uranium vanadium nitride (UVN<sub>2</sub>) (Pnma, no. 62) by r²SCAN (remark: the magnetic order is undecided) -> maximum on-site magnetic moment 1.16 μ_B, volume magnetization μ<sub>0M</sub> 0.28 T, Fermi-level spin polarization magnitude 54 %, min(E<sub>non</sub>-FM) − E<sub>FM</sub> -1 meV per magnetic atom
VPO<sub>4</sub> (I-4, no. 82) by GGA-PBE -> ΔE<sub>f</sub> -2.16 eV per atom
defect chalcopyrite HgIn<sub>2</sub>Te<sub>4</sub> (I-4, no. 82) by HSE -> calculated band gap 1.30 eV; vs observed: band gap 0.86 eV
iron rhodium nitride (Fe<sub>6</sub>Rh<sub>2</sub>N) (Cmmm, no. 65) by r²SCAN -> maximum on-site magnetic moment 3.15 μ_B, volume magnetization μ<sub>0M</sub> 2.01 T, Fermi-level spin polarization magnitude 28 %, min(E<sub>non</sub>-FM) − E<sub>FM</sub> 16.7 meV per magnetic atom
SrReO<sub>3</sub>N (P4<sub>1</sub>, no. 76) by HSE -> ΔE<sub>f</sub> -1.80 eV per atom
barium cerium oxide (BaCeO<sub>3</sub>) (Pnma, no. 62) by r²SCAN -> mean atomic volume 16.3 Å^3/atom; vs observed: volume 16.92 Å³/atom (diffraction)
intermetallic K<sub>2</sub>Pt (Fm-3m, no. 225) by r2SCAN+rVV10 -> ΔE<sub>f</sub> 0.04 eV per atom
intermetallic Li<sub>15</sub>Ga<sub>4</sub> (R-3m, no. 166) by GGA-PBE -> crystal density 2.03 g/cc, formation energy with respect to competing phases 5 meV/atom, energy of cohesion 2.02 eV per atom, density of states at the Fermi energy 0.31 per eV per atom
In(OH)<sub>3</sub> (Cc, no. 9) by r2SCAN+rVV10 -> crystal density 4.60 g/cc, energy of cohesion 3.99 eV per atom; vs observed: In(OH)3 (cubic, Im-3): density 4.4 g/cm³ (298 K)
cobalt fluoride (CoF<sub>3</sub>) (C2/c, no. 15), element: Co by PBEsol+U+V (U and V by linear response) -> largest magnetic moment on any atom calculated with PBEsol+U+V 3.04 μ_B
antiperovskite Mn<sub>3</sub>HgN by r²SCAN -> mean atomic volume 13.8 Å^3/atom
DyRhSn (P-62m) by GGA-PBE -> ΔE<sub>f</sub> -0.89 eV per atom
MnTiO4 (I41/a) by a study of an altermagnet's splitting in HSE06 (with r2SCAN+U's k-mesh correction) (remark: from a coarse k-mesh) -> HSE06 mean altermagnetic band splitting 0.025 eV
orthorhombic AgInS<sub>2</sub> by r2SCAN+rVV10 -> mean atomic volume 24.3 Å^3/atom; vs observed: volume 24.22 Å³/atom (diffraction)
θ-Al<sub>2</sub>O<sub>3</sub> by GGA-PBE -> crystal density 3.51 g/cc, formation energy with respect to competing phases 9 meV/atom, energy of cohesion 6.22 eV per atom; vs observed: density 3.56 g/cm³ (θ, monoclinic); Al2O3 (phase not stated): cohesive energy 6.39 eV per atom
intermetallic TiMnRuIr (F-43m, no. 216) by r2SCAN+rVV10 -> ΔE<sub>f</sub> -0.62 eV per atom